DFT results

compound & space group & case & theory & remark & result & lab value \\
\hline
monoclinic GaN₆Sc₃Y₂ & #12 & - & PET-OMAD-S+D3(BJ) (machine-learned potential) & - & lowest optical phonon at the zone centre (negative if imaginary) -30.95 cm⁻¹ & - \\
monoclinic AlGa₂N₃ & #8 & -3% biaxial strain in the (100) plane & DFT-PBE & - & volume 11.0 Å³ per atom & - \\
tetragonal CeCoFeGe₂ & #119 & +1% biaxial strain in the (001) plane & DFT-PBEsol & doubtful & density of states within about 0.2 eV of the Fermi level 1.166 states/eV per atom & - \\
perite (BiClO₂Pb) & - & - & DFT (LDA) & - & bulk modulus 62 GPa & BiClO2Pb (tetragonal Sillen X, I4/mmm): bulk modulus 56 GPa (powder, 300 K, high-pressure synchrotron XRD) \\
PbBi2TiO6 & Pmm2 & - & TPSS & - & calculated smallest direct gap 1.818 eV & - \\
cubic AgMgZn₂ & #225 & at 8 GPa & DFT-PBEsol & - & volume 14.5 Å³ per atom & - \\
cubic Fe₂Ta & #227 & - & DFT-PBEsol & - & magnetic moment 0.77 μB per atom & - \\
Bi₃SbSe₂Te₄ & - & free-standing 2D crystal, +1.5% biaxial strain in its plane & PBE0@PBE & - & calculated smallest direct gap 2.194 eV & - \\